Simulation summary

crystal & space group & theory & cell volume per atom [Å^3/atom] & measured \\
\hline
Au3Pd4Ti4 & I4/mmm & PET-OMat-S (machine-learned potential) & 16.3 & - \\
ZnCu2GeTe3Se & Cm & PBEsol & 25.2 & - \\
Zn5Hf4Ca & P4/mmm & r2SCAN & 18.7 & - \\
Pd6Ti2HfZr3 & Cmmm & r2SCAN+SOC & 17.5 & - \\
Ni7Ca3SiGe & R3m & TM & 14.6 & - \\
ordered CoZnSn0.5Si0.25Ge0.25 & Imm2 & r2SCAN & 15.4 & - \\
Cd2Hg2SeTe2S & Cm & SevenNet-0+D3(BJ) (machine-learned potential) & 30.9 & - \\
ordered MgSe0.2Te0.8 & I-4m2 & PBEsol & 31.8 & - \\
HgZn4S4Te & Cm & PBEsol & 21.9 & - \\
Zn3Au2Ni & P4/mmm & r2SCAN & 14.3 & - \\
Ga4CuRh3 & P4/mmm & r2SCAN & 13.5 & - \\
GaAs & P42/mnm & LDA & 23.6 & GaAs (F-43m): volume 22.59 Å³/atom (diffraction) \\
InCu3P2O8 & C2/m & MACE-MPA-0 (machine-learned potential) & 12.2 & - \\
BaSiF6 & R-3m & HSE06 & 13.3 & volume 13.08 Å³/atom (diffraction) \\
Mo13Nb3 & Pm-3m & PBEsol & 15.7 & - \\
MgFr2Se2 & Ibam & r2SCAN & 39.2 & - \\
AlMo & P4/nmm & r2SCAN & 15.2 & - \\
Pt3Fe2V & P4/mmm & PBEsol & 13.5 & - \\
TaNa2CsSe4 & I-42m & MACE-MPA-0 (machine-learned potential) & 34.5 & - \\
NiSrSi2 & P21/m & r2SCAN & 18.3 & - \\
ordered Cd0.75Zn0.25S0.25Te0.75 & R3m & r2SCAN & 30.9 & - \\
MgTaN2 & I41/amd & r2SCAN+SOC & 10.2 & - \\
Sc2PdAg & Fm-3m & AM05 & 18.3 & - \\
Ga2InAl3Te6 & Cm & r2SCAN & 26.3 & - \\
ZnAg2GeSe4 & Fmm2 & PET-OMat-S (machine-learned potential) & 25.7 & - \\
Bi2Ca2Te3SeBr2 & Cm & PBEsol & 33.7 & - \\
HgAgLiBr4 & I-4 & PET-OMat-S (machine-learned potential) & 32.6 & - \\
K4BeP2 & R-3m & r2SCAN+D3(BJ)-ATM & 31.5 & volume 32.36 Å³/atom (diffraction) \\
ordered HgSi0.25Ge0.75S & Cm & PET-OMAD-S (machine-learned potential) & 21.9 & - \\
alpha-quartz GeO2 & - & r2SCAN & 13.6 & volume 13.54 Å³/atom (298 K, diffraction) \\
Pb3SnRu2 & Fmm2 & HSE06 & 20.8 & - \\
Ag5Pt3 & Cmmm & LDA & 15.5 & - \\